BaNi2As2O8 (R-3): calculated and measured properties

Lattice constant c
- calculated, DFT (r2SCAN): 23.72 Å
- calculated, hybrid DFT (HSE06): 24.17 Å
- calculated, PBE+U: 24.01 Å
- calculated, DFT (PBEsol): 23.53 Å
- expt.: 23.61 Å (diffraction)
- expt.: 23.43 Å (4.2 K)

Néel temperature
- calculated, r2SCAN+U: 13 K
- expt.: 18.7 K (elastic neutron scattering)
- expt.: 19 K (give or take 2, from the magnetic susceptibility)

Lattice constant a
- calculated, PBE+U: 5.021 Å
- calculated, hybrid DFT (HSE06): 4.95 Å
- calculated, DFT (PBEsol): 4.934 Å
- calculated, DFT (r2SCAN): 4.947 Å
- expt.: 4.94 Å (4.2 K)
- expt.: 4.945 Å (diffraction)